Simulation summary

We ran r2SCAN on Ni$_5$Pt$_7$ [C2/m] and found that its magnetic moment is 0.6 μB per atom. We ran r2SCAN, quasi-harmonic to first order on AlHf$_3$N$_2$ [P6$_3$/mmc] and found that its mean linear thermal expansion at 300 K by r2SCAN is 7.1 10⁻⁶/K, its mean linear thermal expansion from 300 to 1000 K by r2SCAN is 8.0 10⁻⁶/K, its mean Grüneisen parameter at 300 K by r2SCAN is 1.64 and its thermal pressure coefficient at 300 K by r2SCAN is 3.99 MPa/K. We ran band alignment (HSE06, as a correction to r2SCAN) on the Ba$_2$O$_6$SrTe(01$\bar{1}$2) surface [R$\bar{3}$] (remark: from the mean of two faces 0.8 eV apart; about 1.3 eV more on a face of like energy) and found that its barrier for electrons from cubic SiC by HSE06 is 4.15 eV. We ran HSE06 on Sr3MnTi2O9 [P4/mmm] and found that its theoretical band gap is 1.7 eV. We ran r2SCAN on Cu$_2$LiPS$_4$ [I$\bar{4}$2m] and found that its formation energy is -0.6 eV per atom. When the Mg$_3$Al$_4$Rh(HPO$_4$)$_4$(PO$_4$)$_4$·8H$_2$O(001) surface [P1] is calculated with r2SCAN (remark: may be polar), the surface energy is 0.7 J/m². We ran HSE06 on Cu4TiS4 [I-42m] and found that its theoretical least direct gap is 2.74 eV. When AgIn8(PF6)7F6 [P1] is calculated with r2SCAN, the magnetic moment is 0.0 μB per atom. When the Au$_4$In$_3$Li$_2$(310) surface [C2/m] is calculated with r2SCAN, the surface energy is 0.5 J/m². When C$_2$Hf$_8$O [C2/m] is calculated with r2SCAN, the magnetic moment is 0.0 μB per atom. We ran r2SCAN on Cu$_2$In$_2$MgS$_5$ [C222$_1$] (elements: metals) and found that its energy of the cheapest swap of two unlike atoms is 0.28 eV. When Fe$_{11}$O$_{24}$Ti$_5$ [P1] is calculated with HSE06 (remark: the magnetic order is undecided), the magnetic moment is 0.3 μB per atom. When Ag$_3$AlSc$_4$ [P4/mmm] is calculated with r2SCAN, the shear modulus is 36 GPa and the Young's modulus is 96 GPa. When Ba$_3$O$_{26}$Si$_4$Ta$_6$ [P$\bar{6}$2m] is calculated with HSE06, the theoretical band gap is 4.6 eV. When GaGeSr [P6$_3$/mmc] is calculated with r2SCAN, the shear modulus is 40 GPa and the Young's modulus is 95 GPa. When potassamide [P2$_1$/m] is calculated with rev-vdW-DF2, the volume is 13 Å³ per atom. In experiments on it, the volume is 13.86 Å³/atom (diffraction).